Calculated properties

magnesium scandium tungsten oxide Mg2ScWO6 (space group C2/m, monoclinic) by r²SCAN (remark: doubtful: a missing or small moment may come from starting with too little spin, or none) -> electronic DOS in a window of about ±0.2 eV centered on the Fermi energy 0.412 states/eV per atom
scandium cobalt arsenide Sc2CoAs (space group Amm2, orthorhombic), +2.4% (010) biaxial strain by GGA-PBEsol -> electronic DOS in a window of about ±0.2 eV centered on the Fermi energy 0.537 states/eV per atom, ⟨vF⟩ 2.079 10⁵ m/s, strain energy 9.771 meV per atom, mean in-plane stress (negative in compression) 4.118 GPa
Sc4PSe3 (space group I4/mmm, tetragonal) by SevenNet-0 (machine-learned potential) -> isotropic shear modulus μ (Hill approximation) 34.37 GPa, Hill Young's modulus EH 90.22 GPa, C11 161.6 GPa, C12 41.93 GPa, C13 39.59 GPa, C33 156.3 GPa
tantalum rhenium sulfide Ta4ReS10 (space group Cm, monoclinic) by r2SCAN+rVV10 -> V/N 19 Å^3/atom
GeSb2Se4, sheet by rev-vdW-DF2 (remark: doubtful) -> IP 5.0 eV
ε-Ti2N (space group P42/mnm) by GFN1-xTB (tight binding) -> V/N 12 Å^3/atom; vs lab value: volume 12.37 Å³/atom (diffraction)
Cu-Al compound Cu4Al3 (space group Immm, orthorhombic) by r²SCAN -> ΔEf -0.2 eV per atom
CuGa2SbS2 (space group I-4m2) by HSE06 -> calculated E_gap 0.4 eV
cadmium tin phosphide CdSnP2 (space group P-4m2, tetragonal) by GGA-PBEsol -> isotropic shear modulus μ (Hill approximation) 29.19 GPa, Hill Young's modulus EH 76.17 GPa, C11 109.2 GPa, C12 31.89 GPa, C13 52.26 GPa, C33 93.51 GPa
tungsten molybdenum sulfide WMo2S6, ultrathin sheet by rev-vdW-DF2 -> calculated E_gap 1.7 eV
indium aluminum antimonide In5Al2Sb7 (space group I-4m2, tetragonal) by HSE06 -> calculated direct band gap 0.696 eV
barium lanthanum oxide BaLa2O4 (space group Cmcm, orthorhombic) by GGA-PBEsol -> ΔEf -3.2 eV per atom
famatinite Cu3SbS4 (space group I-42m) by LDA -> electronic DOS in a window of about ±0.2 eV centered on the Fermi energy 0.205 states/eV per atom
LiH3N3C3S3Cl (space group R3m) by HSE06 -> calculated E_gap 2.8 eV
Mo5Pt4Mn (space group P4/mmm) by LDA (remark: doubtful: it includes the strain energy of another functional's geometry) -> ΔEf -0.2 eV per atom
W3Se4 (space group P63/m) by GFN1-xTB (tight binding) (remark: doubtful: it relaxed to a cell whose proportions differ from the given one's by over 8%) -> electronic DOS in a window of about ±0.4 eV centered on the Fermi energy 0.454 states/eV per atom, isotropic shear modulus μ (Hill approximation) 39.27 GPa, Hill Young's modulus EH 98.17 GPa, C11 91.25 GPa, C12 28.43 GPa, C13 51.83 GPa
Sr3Ga3Ge2TaO14 (space group P321, trigonal), +2% (0001) biaxial strain by r2SCAN+D3(BJ) -> strain energy 5.348 meV per atom, mean in-plane stress (negative in compression) 3.094 GPa
gold chloride AuCl3 (space group P21/c, monoclinic), -0.5% uniaxial deformation along [100] by HSE06+D3 -> calculated direct band gap 2.696 eV, strain energy 0.113 meV per atom, uniaxial normal stress (compression negative) -0.030 GPa
Pt-Ni-Cu-Al compound PtNiCu2Al6 (space group P3m1, trigonal) by EAM (force field) -> min. optical phonon freq. at Γ (imag. as negative) 39.82 cm-1
Cu2MnSiS3Se (space group Cm, monoclinic) by HSE06 -> minimum first-shell distance around Se 2.271 Å, longest Se bond length in the first coordination shell 2.563 Å
cesium gold hydride Cs2AuH5 (space group I4mm, tetragonal), -2% (001) biaxial strain by r²SCAN -> electron effective mass m* 0.72 m₀
rhenium gallium carbide Re2GaC (space group P63/mmc, hexagonal) by r²SCAN -> electronic DOS in a window of about ±0.2 eV centered on the Fermi energy 0.763 states/eV per atom
CdHgSe2 (space group P3m1) by PBEsol+D3(BJ) -> calculated E_gap 0.0 eV
BaWO4 (space group I41/amd) by HSE06 -> calculated E_gap 6.1 eV
Sr3Ga2Cu2O5Se2 (space group I4/mmm), +1% uniaxial strain along [100] by SevenNet-l3i5 (machine-learned potential) -> strain energy 0.366 meV per atom, uniaxial normal stress (compression negative) 0.765 GPa
Fe-Co-Pd compound Fe2CoPd3 (space group P2/m, monoclinic) by r²SCAN -> ΔEf -0.1 eV per atom
lead bismuth oxide PbBi2O4 (space group C2/m, monoclinic) by PBEsol+D3(BJ) (remark: doubtful) -> electron effective mass m* 0.58 m₀
MgTiIrAl (space group F-43m) by B1WC -> calculated direct band gap 2.106 eV, isotropic shear modulus μ (Hill approximation) 84.86 GPa, Hill Young's modulus EH 218.1 GPa, C11 228.1 GPa, C12 139.9 GPa, C44 131.3 GPa
Ni-Ag-Cu compound NiAgCu2 (space group P2/m, monoclinic), -1% (100) biaxial strain by HSE06 -> calculated E_gap 0.0 eV
Rh-Li compound RhLi7 (space group Fm-3m, cubic) by GAM -> ΔEf 0.0 eV per atom
iron indium silicide Fe2InSi (space group P4/mmm, tetragonal) by MACE-MPA-0 (machine-learned potential) -> min. optical phonon freq. at Γ (imag. as negative) 85.95 cm-1
Ta-Ru-Ni-Rh compound Ta2Ru4NiRh (space group P4/mmm, tetragonal) by GGA-PBEsol -> electronic DOS in a window of about ±0.2 eV centered on the Fermi energy 0.945 states/eV per atom